Simulation summary

We ran GGA-PBEsol on a substitutional Fe impurity at the Mn site in SrMnSbF (P4/nmm) (1-in-8 replacement) and found that its lattice constant a is 4.195 Å, its lattice constant c is 9.361 Å, its mean distance from the doped site to its 8 nearest neighbours is 2.790 Å and its change in volume per atom is -0.795 %.
We ran GGA-PBEsol on InGaS3 (R32) and found that its lattice constant a is 6.369 Å, its lattice constant c is 17.05 Å, its density is 4.668 g/cm³, its mean distance to the nearest neighbour is 2.480 Å and its mean distance from Ga to its 6 nearest neighbours is 2.481 Å.
When RuNiSi4 (C2/m) is calculated with GGA-PBEsol, the lattice constant a is 12.43 Å, the lattice constant b is 3.803 Å, the lattice constant c is 6.944 Å, the density is 5.529 g/cm³, the mean distance to the nearest neighbour is 2.323 Å and the β of the conventional cell is 95.12 °.
We ran PBE+D3(BJ) on As2Sb2S3Te3 (P-1) and found that its lattice constant a is 3.975 Å, its lattice constant b is 6.911 Å, its lattice constant c is 9.604 Å, its density is 5.652 g/cm³, its mean distance to the nearest neighbour is 2.655 Å and its mean distance from S to its 3 nearest neighbours is 2.678 Å.
We ran GGA-PBE on a substitutional Sn impurity at the vanadium site (site 2 of 2) in a sheet of V2MoO8 (1-in-6 replacement) and found that its lattice constant a is 3.693 Å, its lattice constant b is 18.61 Å, its height between the outermost atoms is 5.119 Å, its mean distance from the doped site to its 5 nearest neighbours is 2.027 Å and its change in area per atom is 1.336 %.
When a substitutional Sb impurity at the Te site (site 2 of 4) in In3Ga3Se2Te4 (Cm) (1-in-12 replacement) is calculated with r²SCAN+D3(BJ), the lattice constant a is 17.96 Å, the lattice constant b is 4.110 Å, the lattice constant c is 10.59 Å, the mean distance from the doped site to its 3 nearest neighbours is 2.726 Å and the change in volume per atom is -1.329 %.
We ran GGA-PBE on TiGeSi (Fdd2) and found that its lattice constant a is 4.939 Å, its lattice constant b is 8.703 Å, its lattice constant c is 8.468 Å, its density is 5.423 g/cm³, its mean distance to the nearest neighbour is 2.596 Å and its shortest distance between two atoms is 2.596 Å.
In experiments on P (Cmce), a = 3.314, b = 10.48, c = 4.375 Å (A17 orthorhombic, 300 K, high-pressure powder XRD, on the paper's own axes). We ran PBE+D3(BJ) on phosphorus (P) (Cmce) and found that its lattice constant a is 3.324 Å, its lattice constant b is 10.19 Å and its lattice constant c is 4.161 Å.
Experimentally, Al (Fm-3m) has a = 4.05 Å (fcc, 298 K, X-ray diffraction) and a density of 2702 kg/m³ (300 K). We ran GGA-PBEsol on Al (Fm-3m) and found that its lattice constant a is 4.023 Å, its density is 2.752 g/cm³, its mean distance to the nearest neighbour is 2.845 Å and its mean distance from Al to its 12 nearest neighbours is 2.845 Å.
Experiment gives MnTiO3 (R3c) a = 5.205, c = 13.699 Å (II, 298 K). When MnTiO3 (R3c) is calculated with GGA-PBEsol, the lattice constant a is 5.101 Å and the lattice constant c is 13.81 Å.
When ScInO3 (R32) is calculated with GGA-PBE, the lattice constant a is 5.452 Å, the lattice constant c is 14.63 Å, the density is 5.498 g/cm³, the mean distance to the nearest neighbour is 2.112 Å and the mean distance from In to its 6 nearest neighbours is 2.217 Å.
When a substitutional Si impurity at the Bi site in IrInBi (F-43m) (1-in-8 replacement) is calculated with DFT-LDA, the lattice constant a is 6.402 Å, the mean distance from the doped site to its 4 nearest neighbours is 2.529 Å and the change in volume per atom is -2.165 %.
We ran GGA-PBEsol on a substitutional Pb impurity at the Sn site (site 2 of 3) in ordered Sn0.5Si0.5C (P3m1) (1-in-12 replacement) and found that its lattice constant a is 3.326 Å, its lattice constant c is 16.45 Å, its mean distance from the doped site to its 4 nearest neighbours is 2.189 Å and its change in volume per atom is 0.569 %.
We ran r²SCAN on a substitutional Hf impurity at the Sc site in NaScSe2O6 (Pnma) (1-in-4 replacement) and found that its lattice constant a is 12.68 Å, its lattice constant b is 5.477 Å, its lattice constant c is 8.201 Å, its mean distance from the doped site to its 6 nearest neighbours is 2.081 Å and its change in volume per atom is -0.653 %.
We ran GGA-PBEsol on Ge substituting for Al (site 2 of 2) in AlH3 (Pnnm) (8.33% Ge) and found that its lattice constant a is 5.430 Å, its lattice constant b is 7.391 Å, its lattice constant c is 5.817 Å, its mean distance from the doped site to its 6 nearest neighbours is 1.760 Å and its change in volume per atom is 2.003 %.
When La substituting for Th in BaThBr6 (Pmma) (1 in 4) is calculated with r²SCAN+D3(BJ), the lattice constant a is 9.502 Å, the lattice constant b is 4.528 Å, the lattice constant c is 11.72 Å, the mean distance from the doped site to its 9 nearest neighbours is 3.160 Å and the change in volume per atom is 0.700 %.
Measurements on SnS2 (hexagonal, P-3m1) find a density of 4.5 g/cm³. When tin disulfide (SnS2) (Fd-3m) is calculated with GGA-PBEsol, the lattice constant a is 10.37 Å, the density is 4.361 g/cm³, the mean distance to the nearest neighbour is 2.575 Å and the shortest distance between two atoms is 2.575 Å.
When a substitutional Pb impurity at the Ta site in TaVC2 (R-3m) (1-in-7 replacement) is calculated with GGA-PBEsol, the lattice constant a is 3.074 Å, the lattice constant c is 14.94 Å, the mean distance from the doped site to its 6 nearest neighbours is 2.314 Å and the change in volume per atom is 3.017 %.
We ran GGA-PBE on ordered Ge0.5Si0.5O2 (P2_1) and found that its lattice constant a is 5.045 Å, its lattice constant b is 8.524 Å, its lattice constant c is 5.156 Å, its density is 2.828 g/cm³, its mean distance to the nearest neighbour is 1.646 Å and its β of the conventional cell is 119.3 °.
When TiTaRu2 (Pmma) is calculated with GGA-PBE, the lattice constant a is 4.438 Å, the lattice constant b is 3.087 Å, the lattice constant c is 8.931 Å, the density is 11.70 g/cm³, the mean distance to the nearest neighbour is 2.661 Å and the shortest distance between two atoms is 2.643 Å.
When a substitutional Cu impurity at the Cr site (site 3 of 4) in Mo4Cr4CN7 (P3m1) (25% Cu doping) is calculated with GGA-PBE (remark: doubtful), the lattice constant a is 2.810 Å, the lattice constant c is 21.91 Å, the mean distance from the doped site to its 6 nearest neighbours is 2.303 Å and the change in volume per atom is 2.809 %.
We ran GGA-PBE on In substituting for Ge in SnGeO4 (Cmmm) (1 in 4) and found that its lattice constant a is 6.684 Å, its lattice constant b is 6.706 Å, its lattice constant c is 3.132 Å, its mean distance from the doped site to its 6 nearest neighbours is 2.154 Å and its change in volume per atom is 4.886 %.
As measured, Li2ZrTeO6 (R3) has a = 5.172, c = 13.847 Å (powder XRD). We ran GGA-PBEsol on Li2ZrTeO6 (R3) and found that its lattice constant a is 5.173 Å and its lattice constant c is 13.88 Å.
We ran GGA-PBE on an isolated sheet of RuOCl2 (in-plane strain εxx = εyy = -1%) and found that its lattice constant a is 3.532 Å, its lattice constant b is 3.637 Å and its height between the outermost atoms is 3.260 Å.
In the lab, Fe (Im-3m) shows a = 2.86 Å (α, bcc, 293 K). We ran GGA-PBEsol on alpha-iron and found that its lattice constant a is 2.788 Å.
When ordered Cd0.5Zn0.5Se (R3m) is calculated with GGA-PBE, the lattice constant a is 4.203 Å, the lattice constant c is 20.76 Å, the density is 5.267 g/cm³, the mean distance to the nearest neighbour is 2.531 Å and the shortest distance between two atoms is 2.474 Å.
In experiments on LaMn2Si2 (I4/mmm), a = 4.114, c = 10.611 Å (ThCr2Si2 type, powder, X-ray diffraction). When LaMn2Si2 (I4/mmm) is calculated with GGA-PBE, the lattice constant a is 4.012 Å, the lattice constant c is 10.65 Å, the density is 5.909 g/cm³, the mean distance to the nearest neighbour is 2.539 Å and the shortest distance between two atoms is 2.387 Å.
When GeSi2C2Sn (P3m1) is calculated with GGA-PBEsol, the lattice constant a is 3.488 Å, the lattice constant c is 8.743 Å, the density is 4.894 g/cm³, the mean distance to the nearest neighbour is 1.992 Å and the shortest distance between two atoms is 1.861 Å.
We ran r²SCAN on a substitutional B impurity at the N site (site 1 of 2) in Ti5C2N3 (C2/m) (11.1% B doping) and found that its lattice constant a is 10.05 Å, its lattice constant b is 3.030 Å, its lattice constant c is 7.425 Å, its mean distance from the doped site to its 6 nearest neighbours is 2.165 Å and its change in volume per atom is 1.165 %.
We ran r²SCAN on InGaAl2Sb4 (Amm2) and found that its lattice constant a is 4.428 Å, its lattice constant b is 8.876 Å and its lattice constant c is 12.51 Å.
When BST50 (BaSrTi2O6) (I4mm) is calculated with GGA-PBEsol, the lattice constant a is 5.550 Å and the lattice constant c is 7.934 Å.
Experimentally, unstrained ZrS2 (octahedral coordination, P-3m1) has a = 3.662, c = 5.813 Å. When zirconium disulfide (ZrS2) (P-3m1) (biaxially strained by -4.5% in the (0001) plane) is calculated with PBE+D3(BJ), the lattice constant a is 3.470 Å and the lattice constant c is 5.781 Å.